* SiC (R-3m): MEAM (force field) volume 9.8 Å³ per atom [measured: SiC (R3m): volume 10.33 Å³/atom (diffraction)]
* W$_2$MoSi$_6$ (C222): PBEsol volume 13.3 Å³ per atom
* FeCo2Ni4 (R-3m): MACE-MPA-0 (machine-learned potential) volume 11.1 Å³ per atom
* Cd$_2$AlCr$_3$S$_8$ (R$\bar{3}$m): PBE volume 19.6 Å³ per atom